DFT results

When ZrPtS₃Te (P3m1, no. 156) (under biaxial strain of +0.5% in the (0001) plane) is calculated with rVV10 (remark: without LO-TO splitting), the highest zone-center phonon is 299 cm⁻¹. We ran rVV10 on SiSSe (C2/m) (-1.5% biaxial strain in the (001) plane) (remark: without LO-TO splitting) and found that its highest zone-center phonon is 546 cm⁻¹. When Ta₃W₂Co (P4/mmm, no. 123) is calculated with HSE06 (remark: without LO-TO splitting), the highest zone-center phonon is 235 cm⁻¹. We ran r2SCAN on NaLa2TaO6 (P21/c) (remark: without LO-TO splitting) and found that its highest zone-center phonon is 737 cm⁻¹. We ran PET-OMat-S (machine-learned potential) on TaNiSi₄ (R3̄m, no. 166) (remark: without LO-TO splitting) and found that its highest zone-center phonon is 378 cm⁻¹. We ran r2SCAN+D3(BJ) on Cs₂LiRhF₆ (P3̄m1, no. 164) (remark: without LO-TO splitting) and found that its highest zone-center phonon is 557 cm⁻¹. When NiCuAl2 (R3m) is calculated with HSE06 (remark: without LO-TO splitting), the highest zone-center phonon is 355 cm⁻¹. We ran HISS on NaAgAl₂S₄ (I4̄, no. 82) (under biaxial strain of +1% in the (001) plane) (remark: without LO-TO splitting) and found that its highest zone-center phonon is 457 cm⁻¹. When LiAgGa2S4 (I-42m) is calculated with r2SCAN (remark: without LO-TO splitting), the highest zone-center phonon is 394 cm⁻¹. We ran HSE06 on SrMgHfPt₂ (I4̄m2, no. 119) (remark: without LO-TO splitting) and found that its highest zone-center phonon is 294 cm⁻¹. We ran PET-OMAD-S (machine-learned potential) on K₂AgRhH₆ (P3̄m1, no. 164) (in the unit cell of Rb₂AgRhH₆) (remark: without LO-TO splitting) and found that its highest zone-center phonon is 1824 cm⁻¹. When InGaAl₂P₂Sb₂ (P2, no. 3) (under biaxial strain of +1.2% in the (001) plane) is calculated with PET-OMat-S (machine-learned potential) (remark: without LO-TO splitting), the highest zone-center phonon is 359 cm⁻¹. When CaGeAs₂ (I4̄2d, no. 122) is calculated with PET-OMat-S+D3(BJ) (machine-learned potential) (remark: without LO-TO splitting), the highest zone-center phonon is 283 cm⁻¹. We ran MACE-MPA-0 (machine-learned potential) on Ag₂GeMoN₄ (I4̄, no. 82) (remark: without LO-TO splitting) and found that its highest zone-center phonon is 709 cm⁻¹. When HfZrS2Te2 (Cm) is calculated with rVV10 (remark: without LO-TO splitting), the highest zone-center phonon is 293 cm⁻¹. When Ba₂CaSb₂ (P3̄m1, no. 164) is calculated with vdW-DF-cx (remark: without LO-TO splitting), the highest zone-center phonon is 133 cm⁻¹. We ran PBEsol on Ag₂TiSe₃ (Imm2, no. 44) (remark: without LO-TO splitting) and found that its highest zone-center phonon is 334 cm⁻¹. When TiPdCuGa (F-43m) is calculated with HSE12s (remark: without LO-TO splitting), the highest zone-center phonon is 240 cm⁻¹. We ran PBEsol on MnGaSi (I4/mmm, no. 139) ((001)-plane biaxial strain: +2%, cell clamped out of plane) (remark: without LO-TO splitting) and found that its highest zone-center phonon is 445 cm⁻¹. When CdSbS₂Br (C2/m, no. 12) is calculated with r2SCAN (remark: without LO-TO splitting), the highest zone-center phonon is 325 cm⁻¹. When SrCu₃O₄ (Cmmm, no. 65) (-1.5% strain along [010], no Poisson relaxation) is calculated with r2SCAN (remark: without LO-TO splitting), the highest zone-center phonon is 626 cm⁻¹. When GdCuMnGe₂ (I4̄m2, no. 119) (under biaxial strain of -1.2% in the (100) plane) is calculated with SevenNet-l3i5 (machine-learned potential) (remark: without LO-TO splitting), the highest zone-center phonon is 224 cm⁻¹. We ran PET-OMAD-S+D3(BJ) (machine-learned potential) on tetragonal CHN (I4mm) (at 1.5 GPa) (remark: without LO-TO splitting) and found that its highest zone-center phonon is 3013 cm⁻¹. When ZnLa2VO6 (R-3) is calculated with r2SCAN (remark: without LO-TO splitting), the highest zone-center phonon is 716 cm⁻¹. When BiSeBr (P21/m) is calculated with PET-MAD-S 1.6+D3(BJ) (machine-learned potential) (remark: without LO-TO splitting), the highest zone-center phonon is 181 cm⁻¹. In the lab, BiSeBr (Pnma) shows a highest zone-centre phonon of 180 cm⁻¹ (film, Raman). When B35 FeGe (under biaxial strain of +3% in the (101̄0) plane) is calculated with r2SCAN (remark: without LO-TO splitting), the highest zone-center phonon is 298 cm⁻¹. Experiment gives unstrained FeGe (cubic B20, P213) a highest zone-centre phonon of 290 cm⁻¹ (single crystal, far-infrared reflectivity). When BaPdTe₂ (I4̄m2, no. 119) is calculated with PBEsol (remark: without LO-TO splitting), the highest zone-center phonon is 186 cm⁻¹. When GaAl₃P₃Sb (Cm, no. 8) (-2% [010] uniaxial strain) is calculated with GFN1-xTB (tight binding) (remark: without LO-TO splitting), the highest zone-center phonon is 407 cm⁻¹. When InAl₃P₂As₂ (R3m, no. 160) ((0001)-plane biaxial strain: +2%, cell clamped out of plane) is calculated with r2SCAN (remark: without LO-TO splitting), the highest zone-center phonon is 440 cm⁻¹. We ran PET-OMat-S+D3(BJ) (machine-learned potential) on S (Cmme, no. 67) (0.5 GPa) (remark: doubtful: it relaxed to a cell whose proportions differ from the given one's by over 8%; without LO-TO splitting) and found that its highest zone-center phonon is 737 cm⁻¹. In experiments on S (orthorhombic (rhombic), Fddd) at ambient pressure, the highest zone-centre phonon is 473 cm⁻¹ (polycrystal, 300 K, Raman-active Ag internal mode, Raman scattering). When Cd₂OSe (P3m1, no. 156) (1 GPa) is calculated with PBEsol (remark: without LO-TO splitting), the highest zone-center phonon is 411 cm⁻¹. When CsRbLa₂O₄ (P6̄m2, no. 187) is calculated with PBEsol (remark: without LO-TO splitting), the highest zone-center phonon is 425 cm⁻¹.